Computed values

Bi₂OS₂ (space group P4/nmm), two-dimensional (2D) nanosheet, 1L by HSEsol => calculated minimum vertical band gap 1.231 eV [observed: bulk Bi2OS2 (tetragonal layered, CeOBiS2 type, P4/nmm): band gap = 0.99 eV (powder, diffuse reflectance)]
Sb₂SeTe₂ (space group Pm), two-dimensional (2D) nanosheet, 1L by HSE06@PBE (remark: doubtful) => E_vac − E_VBM 5.3 eV
gallium aluminum oxide (Ga₃AlO₆) (space group R3), In substituting for Al, substituted fraction x = 1/4 by HSE06@PBE => calculated largest Eg near the Fermi energy 4.226 eV, calculated highest occupied to lowest unoccupied eigenvalue gap 4.226 eV [observed: Al0.5Ga1.5O3 (alloy, monoclinic beta, C2/m): band gap = 5.15 eV (film, XPS energy loss onset)]
(001) intermetallic TiAu₄ surface (space group I4/m), film thickness 7.9 Å by PBE => calculated band gap 0.0 eV
SbGaSe2Te (space group Cm), sheet, 2 layers by PBEsol+D3(BJ) (remark: doubtful) => workfunction 4.6 eV
Al2CTe (space group R3m) by PBE => bulk modulus B 60 GPa
zirconium tin sulfide (ZrSnS₄) (space group Imma), neutral Sn-on-S antisite (next to 2 Sn and 1 Zr), 24 atoms per supercell, pure elements as reference by MS2 (remark: doubtful: it includes the strain energy of another functional's geometry) => E_form 0.6 eV
Th₄O₄SeS₃ (space group I4mm) by r2SCAN => volume per atom 18 Å^3/atom
YScSi2O7 (space group C2), neutral Li interstitial, 33-atom cell, from the pure elements by LDA => E_form 1.1 eV
rhodium telluride (Rh₃Te₄) (space group C2/m) by AM05 => electronic DOS in a window of about ±0.2 eV centered on the Fermi energy 0.561 states/eV per atom
GeSi₂N₄ (space group Cc), neutral vacancy on the Si sublattice (site 1 of 2), 28 atoms per supercell by PBE => M_tot per cell 4 Bohr magnetons, largest on-site spin moment 0.467 Bohr magnetons
niobium chromium carbide (NbCrC) (space group P4/nmm) by PBEsol => electronic DOS in a window of about ±0.2 eV centered on the Fermi energy 0.551 states/eV per atom
(110) intermetallic IrRhAl₂ surface (space group P4/mmm), film thickness 10.5 Å by LDA (remark: doubtful: it includes the strain energy of another functional's geometry) => surface energy per unit area 2.2 J m-2
SnS2 (space group I-42d), (110) surface, 6.1 Å film by PBEsol => E_vac − E_VBM 6.5 eV [observed: SnS2 (P-3m1): ionisation energy = 6.54 eV]
δ′-NbN (space group P63/mmc) by WC => electronic DOS in a window of about ±0.4 eV centered on the Fermi energy 0.209 states/eV per atom
BC8 carbon by non-SCC DFTB+LJ (tight binding) => volume per atom 6 Å^3/atom [observed: C (Fd-3m): volume = 5.67 Å³/atom (323 K, diffraction)]